CdCsLiSe2 [I-4m2], at the lattice parameters of CsLiCdS2 / PBEsol / computed smallest direct gap 1.879 eV
LaBrI2 [Cmcm], -3% biaxial strain in the (010) plane / r2SCAN+D3(BJ) / computed smallest direct gap 2.530 eV
BaCuS3Y [Cmcm], +3.38% shear, axes [001] and [010] / optPBE-vdW / computed smallest direct gap 1.477 eV
ZnMoO4 [P21/c] / HISS / computed smallest direct gap 6.825 eV [experimental value: ZnMoO4 (wolframite, P2/c): band gap 3.22 eV]
rhombohedral perovskite lanthanum aluminate / r2SCAN50+SOC / computed smallest direct gap 8.582 eV [experimental value: band gap 5.6 eV (single crystal, optical measurement)]
NaLiAu2F8 [C2/m], +1.2% biaxial strain in the (001) plane / GW (G0W0 from r2SCAN) / computed smallest direct gap 6.693 eV
aluminum nitride (AlN) [F-43m], biaxially strained by +1% in the (001) plane / evGW0@r2SCAN / computed smallest direct gap 6.278 eV [experimental value: AlN (F-43m): smallest direct gap 5.93 eV (film, spectroscopic ellipsometry)]
O7Si2SrZr [Cmcm] / LDA / computed smallest direct gap 4.726 eV
CdHg2ZnTe4 [P-4m2], +2% biaxial strain in the (110) plane, other dimensions held / GW (G0W0 from HSE06) / computed smallest direct gap 0.702 eV
Br4F4Pb3Sn [Cm] / evGW0@r2SCAN / computed smallest direct gap 3.882 eV
calcium pyrovanadate (Ca2V2O7) [P-1] / r2SCAN+D3(BJ) / computed smallest direct gap 3.266 eV [experimental value: band gap 2.67 eV (powder, UV-visible absorption edge)]
Al3As6BiGa2 [P3m1], at the lattice parameters of InGa2Al3As6 / HSE06 / computed smallest direct gap 1.065 eV
In2Al3N5 [R3m] / HSE06 / computed smallest direct gap 2.107 eV
BaMg2N2 [P-3m1], at 12 GPa / HSE06 / computed smallest direct gap 2.147 eV
C2HgN2S2 [P21/c], on the lattice of C2HgN2Se2 / r2SCAN+D3(BJ) / computed smallest direct gap 2.957 eV
Ga2HfMgO6 [R3] / LDA / computed smallest direct gap 3.666 eV
magnesium orthosilicate (Mg2SiO4) [I-42d] / HSE06 / computed smallest direct gap 6.365 eV [experimental value: Mg2SiO4 (forsterite, Pnma): band gap 7.8 eV]
H6Li2MgZn [R3] / GW (G0W0 from PBE) / computed smallest direct gap 4.258 eV
Te2Se [Pnnm] / HLE17 / computed smallest direct gap 0.601 eV
AlB2N3 [I-4m2], +1% biaxial strain in the (001) plane, other dimensions held / HSE06 / computed smallest direct gap 4.950 eV
BrI2Lu [P21/m] / rVV10 / computed smallest direct gap 2.437 eV
NaLaSe2 [P-3m1] / B3LYP / computed smallest direct gap 3.717 eV
TiSiO4 [C2221] / LAK / computed smallest direct gap 4.623 eV
AgAsIn2S2 [I-4m2], external pressure of 4 GPa / HSE06 / computed smallest direct gap 0.926 eV
BaCdOSe [P63mc], on the lattice of BaCdOS / mBJ / computed smallest direct gap 3.156 eV
AsI5Pb4 [C2/m] / PBEsol / computed smallest direct gap 0.689 eV
gallium nitride (GaN), +3% shear, axes [0001] and [1-100] / HSE06 / computed smallest direct gap 3.118 eV [experimental value: unstrained GaN (wurtzite, P63mc): band gap 3.39 eV (298 K)]
zirconium disulfide (ZrS2) [R-3m] / HSE06 / computed smallest direct gap 2.470 eV
In2SeS [P2/m] / evGW@r2SCAN / computed smallest direct gap 2.676 eV
InTe [P-6m2] / r2SCAN+rVV10 / computed smallest direct gap 0.708 eV [experimental value: InTe (I4/mcm): band gap 0.22 eV (polycrystal, optical absorption)]
TlInMo2O8 [P-3m1] / LDA / computed smallest direct gap 3.582 eV
wurtzite boron phosphide, biaxially strained by +1.5% in the (11-20) plane / MVS / computed smallest direct gap 2.691 eV [experimental value: BP (F-43m): smallest direct gap 4.25 eV (film, photo- and electroreflectance)]